Simulation summary

GeAsSe, Al replacing Ge (Al_{Ge}) (site 2 of 2) in a sheet, 1 in 8 by HSE03 -> electron affinity 5.81 eV
Ga3PAsSb (P3m1, No. 156), (11-20)-oriented surface, 8.2 Å film by PBE -> electron affinity 3.90 eV
SiSn (P-6m2), (0001) surface, 21.1 Å film, hydrogen-capped by r2SCAN+rVV10 -> electron affinity 4.16 eV
ZrHfO4 (P2/c), (001) surface, 10.6 Å film by RPBE -> electron affinity 2.14 eV
beta-Ga2O3 (C2/m), (100) surface, 6.1 Å film by PBE -> electron affinity 4.98 eV; vs experimental value: electron affinity = 4 eV (single crystal, (100) face, photoemission spectroscopy)
CdTe, (1 1 0)-oriented surface, 9.3 Å film by PBE -> electron affinity 3.95 eV; vs experimental value: CdTe (zinc blende, F-43m): electron affinity = 4.28 eV (300 K)
ZnCdO2 (P3m1, No. 156), (11-20)-oriented surface, 8.4 Å film by LDA -> electron affinity 5.40 eV
Pb5S4Te (I4/m), (110) surface, 6.7 Å film by PBE -> electron affinity 3.37 eV